First-principles data

Calculations on Pb₃Pd₅ (Pbam, no. 55) with WC (remark: doubtful: it includes the strain energy of another functional's geometry) yield a formation enthalpy of -0.19 eV atom⁻¹.
With PBE+D3, we obtain for Sn2GeSi3N8 (Pm) a calculated electronic band gap of 2.06 eV.
Calculations on CaZn2O3 (P3m1) with r²SCAN yield a harmonic mean of the directional hole effective masses of 1.181 m₀.
When MnPd (P4/mmm) is measured, the ordered moment is 4.4 μB (for Mn, neutron diffraction). Calculations on MnPd (R3̄m, no. 166) with GGA-PBEsol (remark: not the ground state) yield an electronic DOS g(EF) of 0.748 states/eV per atom, a spin polarisation of the electronic states near the Fermi level of -48.08 %, a maximum atom-resolved spin moment of 3.546 μB and a relative energy E_rel vs. the CsCl-type polymorph of 144.7 meV atom⁻¹.
With GGA-PBEsol, we obtain for delta2-molybdenum mononitride a mean density of states in a window of roughly ±0.2 eV centred on EF of 0.796 states/eV per atom and an avg. Fermi velocity vF of 3.680 10⁵ m/s.
With PW91, we obtain for an ultrathin sheet of S₄Se₂W₃ (remark: doubtful) a CBM depth below vacuum of 3.39 eV.
Calculations on AgCl₂Cu (P3m1, no. 156) (-1.2% biaxial strain in the (0001) plane) with GGA-PBE yield a cell length a of 3.891 Å, a length of lattice vector c of 6.997 Å, a crystallographic density Dx of 4.387 g cm⁻³, a mean nearest-neighbour distance of 2.379 Å, a minimum first-shell distance around Cl of 2.295 Å and a largest Cl–ligand distance in the first coordination shell of 2.542 Å.
With PBEsol+SOC, we obtain for an ultrathin sheet of MoSTe (remark: doubtful) an ionization potential of 5.92 eV.
Calculations on WTaS3Se (P3m1) (on the lattice of WReS3Se) with GGA-PBE yield a calculated electronic band gap of 0.00 eV.
Calculations on AlB₃N₄ (Pm, no. 6) (-2% uniaxial strain along [100]) with GFN1-xTB (tight binding) yield an atomic volume of 8.0 Å^3/atom.
With r²SCAN, we obtain for S₃TeW₂ (P3m1, no. 156) (remark: doubtful: it includes the strain energy of another functional's geometry) a formation enthalpy of -0.62 eV atom⁻¹.
Measurements on GeTe (Fm-3m) find a volume of 26.81 Å³/atom (diffraction). With GGA-PBE, we obtain for cubic GeTe (Fm-3m) an atomic volume of 27.6 Å^3/atom.
Measurements on In0.5Ga0.5N (alloy, wurtzite, P63mc) find a band gap of 1.75 eV (film, 295 K, optical absorption). Calculations on GaInN₂ (P6₃mc, no. 186) (at 4 GPa) with HSE06@PBE yield a calculated electronic band gap of 1.39 eV.
Experimentally, Pd2Si (P-62m) has a volume of 13.94 Å³/atom (diffraction). Calculations on Fe2P-type dipalladium silicide with MACE-MPA-0 (machine-learned potential) yield an atomic volume of 14.5 Å^3/atom.
Experimentally, SrTiO3 (Pm-3m) has a volume of 11.85 Å³/atom (diffraction). With PET-MAD-S 1.6+D3(BJ) (machine-learned potential), we obtain for cubic strontium titanium oxide an atomic volume of 11.8 Å^3/atom.
With GGA-PBEsol, we obtain for B32 lithium aluminide (remark: without LO-TO splitting) a highest Γ-point phonon frequency of 368 cm⁻¹.